Calculated properties

crystal	symmetry	system	method	remark	result	measured
Ga₂SrYZn₂	P-3m1	-	GGA-PBEsol	-	D(E) averaged from about 0.2 eV below to about 0.2 eV above EF 0.391 states/eV per atom; G_VRH 41.57 GPa; E_VRH 100.4 GPa; stiffness matrix element C11 144.9 GPa; stiffness matrix element C12 23.96 GPa; stiffness matrix element C13 30.34 GPa	-
GaSc₂Sn₃	I4₁/amd	(001) face, 15.1 Å film	DFT-LDA	doubtful: it includes the strain energy of another functional's geometry	surface formation energy 1.10 J m-2	-
Ga₃In₃P₂Sb₄	Cm	lead-for-indium substitution (site 1 of 3), 1 in 9	DFT-LDA	-	D(E) averaged from about 0.4 eV below to about 0.4 eV above EF 0.150 states/eV per atom	-
HfS₂Se₂Ta	P2/m	-	rev-vdW-DF2	-	D(E) averaged from about 0.4 eV below to about 0.4 eV above EF 0.376 states/eV per atom	-
F₄Zr	Ccce	2D sheet, 1 layer	AM05	-	mh* (harmonic average over directions) 4.149 m_0	-
Hf₂Ni₂Sn	P4₂/mnm	(100) face, 14.0 Å film	HSE	doubtful: it includes the strain energy of another functional's geometry	surface formation energy 2.05 J m-2	-
SrIrZnGa	R3m	neutral Sr vacancy, 32-atom cell, from the pure elements	r²SCAN	-	energy of formation 2.86 eV	-
AgLa₅Mg₄	P4/mmm	indium-for-silver substitution, 1 in 4	HSE03	-	D(E) averaged from about 0.4 eV below to about 0.4 eV above EF 0.930 states/eV per atom	-
AgIn₂MnSSe₃	Cm	-	GGA-PBEsol	-	cell volume per atom 26.1 Å3/atom	-
Ba3Zn2Sn2Pb2	Cm	-	PET-OMAD-S (machine-learned potential)	-	transverse wave speed cT in a polycrystalline solid 1.734 km s⁻¹; elastic-constant Debye temperature TD 179.0 K	-
MoAl4	Cm	Ni substituting for Al (site 2 of 7), 1 in 24	GGA-PBEsol	-	a 5.224 Å; b lattice parameter 17.64 Å; lattice constant c 5.150 Å; average of the 13 shortest interatomic distances from the doping site 2.852 Å; relative change in volume per atom -1.174 %	-
F₃Pd	P321	(10-10) face, 15.6 Å film	GGA-PBEsol	-	work function φ 7.95 eV	-
AgIrMoW	Pmm2	(010) face, 20.2 Å film	GGA-PBEsol	-	surface formation energy 2.32 J m-2	-
eta-AuSn₄	Ccce	(001) face, 13.0 Å film	GGA-PBEsol	-	surface formation energy 0.61 J m-2	-
BiIn₂Pd₈	Cmmm	-	r²SCAN	-	a 5.696 Å; b lattice parameter 5.701 Å; lattice constant c 11.66 Å	-
Al₅Cu	P-3m1	silver-for-copper substitution, 1 in 4	r²SCAN	-	a 2.824 Å; lattice constant c 13.30 Å; average of the 12 shortest interatomic distances from the doping site 2.747 Å; relative change in volume per atom 1.685 %	-
C₂P₂TiV₃	P3m1	(11-20) face, 4.6 Å film	GGA-PBEsol	-	computed energy gap 0.00 eV	-
In2Ga4P3Sb3	P3m1	neutral P vacancy (next to 1 Ga and 3 In), 48-atom cell	r²SCAN	-	average outward displacement of the defect's nearest neighbors -0.331 Å; largest atomic shift in the host crystal 0.477 Å	-
CGeY₃	Cmcm	-	PET-MAD-S 1.6 (machine-learned potential)	-	cell volume per atom 22.3 Å3/atom	-
Ge	P-3m1	-	vdW-DF-cx	doubtful: the k-points may have missed a band edge, or a crossing of bands	computed energy of the lowest unoccupied state relative to the highest occupied state 0.100 eV	-
La2ZnGa2	C2/m	-	HSE	doubtful: it includes the strain energy of another functional's geometry	formation energy from the elements -0.65 eV per atom	-
CaSnSr	F-43m	-	GGA-PBEsol	-	isotropic Poisson ratio (VRH) 0.250; longitudinal sound velocity vl (polycrystalline) 3.853 km s⁻¹; transverse wave speed cT in a polycrystalline solid 2.224 km s⁻¹; elastic-constant Debye temperature TD 218.4 K	-
Ge₃Si₃Sn₄	Imm2	arsenic-for-tin substitution (site 2 of 4), 25% As	r²SCAN+D3(BJ)	-	D(E) averaged from about 0.4 eV below to about 0.4 eV above EF 0.203 states/eV per atom	-
Br₄InK₃	I4/mmm	(100) face, 6.5 Å film	HSE03	-	computed minimum vertical band gap 3.722 eV	-
In₂O₅Ti	Cmcm	neutral oxygen vacancy (4-fold site), 32-atom cell, from the pure elements	SevenNet-0 (machine-learned potential)	-	energy of formation 3.40 eV	-
Ge3Si	P3	neutral Si vacancy (site 2 of 3), 72-atom cell	r²SCAN	-	computed energy of the lowest unoccupied state relative to the highest occupied state 0.000 eV	-
CaSe₅Sn₄	Immm	neutral tin vacancy (site 2 of 2), 30-atom cell	DFT-LDA	-	computed widest band gap in the vicinity of the Fermi level 0.261 eV; computed energy of the lowest unoccupied state relative to the highest occupied state 0.000 eV	-
ZrGeO4	I41/amd	-	GGA-PBEsol	without LO-TO splitting	maximum zone-center phonon frequency (no LO-TO splitting) 882 1/cm	ZrGeO4 (I41/a): highest zone-centre phonon 802 cm⁻¹ (powder, Raman spectroscopy)
Cl₆CsInMn	P312	(11-20) face, 9.8 Å film	GGA-PBEsol	-	net magnetization 0.56 Bohr magnetons per atom	-
Re₂Te₁₂Zr₁₃	Cm	far pair	SevenNet-l3i5 (machine-learned potential)	-	defect pairing energy (negative when pairing is favourable) 0.653 eV	-
GeS₂	I-42d	beryllium-for-germanium substitution, 1 in 10	HSE	-	computed widest band gap in the vicinity of the Fermi level 2.297 eV; computed energy of the lowest unoccupied state relative to the highest occupied state 1.079 eV; net spin magnetic moment per cell 2 Bohr magnetons; maximum atom-resolved spin moment 0.299 Bohr magnetons	undoped GeS2 (amorphous, glass): optical gap 3.2 eV (approximate)
AgInSn2	P4/mmm	(110) surface, 4.7 Å film	MS-B86bl	-	D(E) averaged from about 0.2 eV below to about 0.2 eV above EF 0.596 states/eV per atom	-